DFT results

WIr2Ni (I4/mmm) by PBEsol → bulk modulus 343 GPa
Ga$_{3}$PAs$_{2}$ (I-4m2, no. 119) by PBEsol → calculated band gap 0.84 eV
NbGa$_{3}$ (I4/mmm, no. 139), uniaxially strained by +1.6% along [001] by PET-OMat-S (machine-learned potential) → volume 16.3 Å³ per atom [experimental value: unstrained NbGa3 (I4/mmm): volume = 15.65 Å³/atom (293 K, diffraction)]
BaIn$_{2}$P$_{2}$ (R-3m, no. 166) by PBEsol → elastic constant C44 32.45 GPa, Poisson's ratio (Hill average) 0.245, longitudinal speed of sound in a polycrystal 4.295 km/s, transverse speed of sound in a polycrystal 2.495 km/s, elastic Debye temperature 273.9 K
BaIrTe (P-6m2, no. 187) by PET-OMat-S (machine-learned potential) → bulk modulus 65 GPa
Mg2LaZn2 (I4/mmm) by PBEsol → density of states within about 0.2 eV of the Fermi level 0.864 states/eV per atom, elastic constant C11 42.96 GPa, elastic constant C12 70.53 GPa, elastic constant C13 45.26 GPa, elastic constant C33 76.59 GPa, elastic constant C44 33.15 GPa
La$_{2}$Co$_{2}$AlSi (P4mm, no. 99) by LDA → calculated band gap 0.00 eV
ZrFeRhGa (F-43m, no. 216), (001) plane strained biaxially by +0.75% by MS-PBEl → calculated smallest direct gap 0.190 eV